NiAs-type CrAs (space group P63/mmc) by PET-OMat-S (machine-learned potential) -> average volume per atom 16.5 Å³/atom; vs experimental value: CrAs (Pnma): volume = 15.57 Å³/atom (diffraction)
GeNb3C3Sn (space group Pmm2) by rSCAN -> average volume per atom 16.9 Å³/atom
antifluorite Mg2Ge (space group Fm-3m), at 0.5 GPa by r2SCAN+rVV10 -> average volume per atom 21.1 Å³/atom
Hf$_2$CN (space group R-3m), biaxially strained by +3% in the (11-20) plane by DFT-PBE -> average volume per atom 12.7 Å³/atom
InAl$_2$P$_2$As (space group P3m1) by revPBE+D3(BJ) -> average volume per atom 22.2 Å³/atom
B$_4$AlP$_4$As (space group Imm2) by DFT-PBEsol -> average volume per atom 13.4 Å³/atom
LaPt$_5$ (space group P6/mmm) by SevenNet-l3i5 (machine-learned potential) -> average volume per atom 19.1 Å³/atom; vs experimental value: volume = 18.42 Å³/atom (diffraction)
Pb$_2$BiNbO$_6$ (space group Amm2) by RPBE (remark: doubtful: it relaxed to a cell whose proportions differ from the given one's by over 8%) -> average volume per atom 19.5 Å³/atom
Sc$_2$GeHfO$_6$ (space group R-3), pressure: 3 GPa by DFT (r2SCAN) -> average volume per atom 13.0 Å³/atom
TiFe$_6$Ge$_6$ (space group P6/mmm) by DFT-PBE -> average volume per atom 13.5 Å³/atom; vs experimental value: volume = 13.37 Å³/atom (diffraction)
Ti$_2$TaCu$_3$ (space group P3m1) by EAM (force field) -> average volume per atom 15.1 Å³/atom
Zr$_2$Cd (space group I4/mmm) by DFT-PBE -> average volume per atom 22.4 Å³/atom